Volume, by material and method

Dy3CuGeSe7 (P63): calculated: DFT-r2SCAN 23.3 Å³/atom | expt.: 22.87 Å³/atom (153 K, diffraction)
α-BeI2 (Ibam): calculated: PET-MAD-S 1.6+D3(BJ) (machine-learned potential) 33.75 Å³/atom; MACE-MPA-0+D3(BJ) (machine-learned potential) 32.15 Å³/atom; rev-vdW-DF2 33.57 Å³/atom; DFT (LDA) 31.41 Å³/atom; r2SCAN+D4 35.14 Å³/atom | expt.: 34.29 Å³/atom (diffraction)
hexagonal TaSi2: calculated: DFT-PBE 14.67 Å³/atom; DFT-r2SCAN 14.41 Å³/atom; DFT-PBEsol 14.3 Å³/atom; PET-OMAD-S (machine-learned potential) 14.31 Å³/atom; DFT (LDA) 14.08 Å³/atom | expt.: 14.47 Å³/atom (diffraction)
C4H9NO4S (Pc): calculated: r2SCAN+D3(BJ) 9.267 Å³/atom; rVV10 9.407 Å³/atom; HSE06+D3 9.424 Å³/atom; r2SCAN+D4 9.335 Å³/atom; r2SCAN+rVV10 9.17 Å³/atom | expt.: 9.66 Å³/atom (133 K, diffraction)
C10H14Cu2I2N4Se2 (P21/c): calculated: r2SCAN+rVV10 11.7 Å³/atom | expt.: 12.27 Å³/atom (298 K, diffraction)
C4H4O4Br2 (C2/c): calculated: r2SCAN+D4 12.41 Å³/atom; r2SCAN+rVV10 12.1 Å³/atom | expt.: 13.24 Å³/atom (298 K, diffraction)
C15 ZrZn2 (Fd-3m): calculated: DFT-PBEsol 16.07 Å³/atom; DFT-r2SCAN 16.52 Å³/atom; DFT (LDA) 15.46 Å³/atom; PBE0 16.84 Å³/atom; DFT-HSE06 16.93 Å³/atom | expt.: 16.86 Å³/atom (diffraction)
Ba2PdO2F2 (I4/mmm): calculated: DFT-PBEsol 17.01 Å³/atom; DFT-r2SCAN 17.32 Å³/atom; SevenNet-l3i5 (machine-learned potential) 18.08 Å³/atom; DFT-PBE 17.77 Å³/atom | expt.: 17.19 Å³/atom (diffraction)
CaSn3 (Pm-3m): calculated: DFT-PBEsol 25.78 Å³/atom; DFT (LDA) 24.85 Å³/atom; DFT-r2SCAN 26.61 Å³/atom; DFT-PBE 27.24 Å³/atom; r2SCAN+rVV10 26.16 Å³/atom | expt.: 26.49 Å³/atom (diffraction)
Bi2O2(TeO3) (Aem2): calculated: DFT-r2SCAN 16.75 Å³/atom; PBE0 16.96 Å³/atom; DFT-HSE06 17.02 Å³/atom; HSEsol 16.14 Å³/atom; r2SCAN+D4 16.44 Å³/atom | expt.: 16.48 Å³/atom (diffraction)
LaBr2 (P63/mmc): calculated: DFT-PBE 39.01 Å³/atom | expt.: 33.71 Å³/atom (diffraction)
La5Ge2C2 (Pbam): calculated: r2SCAN+rVV10 25.32 Å³/atom; DFT-r2SCAN 25.71 Å³/atom | expt.: 27.27 Å³/atom (diffraction)
NbO(PO4) (Pna21): calculated: DFT-r2SCAN 14.51 Å³/atom | expt.: 14.13 Å³/atom (diffraction)
MnH2Se2O8 (P21/c): calculated: r2SCAN+U 12.91 Å³/atom | expt.: 12.77 Å³/atom (diffraction)
rock-salt CaS: calculated: DFT-r2SCAN 23.16 Å³/atom; DFT-PBE 23.35 Å³/atom; DFT-PBEsol 22.41 Å³/atom; revPBE+D3 22.14 Å³/atom; DFT-HSE06 23.1 Å³/atom | expt.: 23.03 Å³/atom (diffraction)
GdPd2Al3 (P6/mmm): calculated: SevenNet-l3i5 (machine-learned potential) 18 Å³/atom; DFT-PBEsol 17.35 Å³/atom; DFT-PBE 17.96 Å³/atom; DFT-HSE06 17.7 Å³/atom; DFT-r2SCAN 17.63 Å³/atom | expt.: 17.60 Å³/atom (diffraction)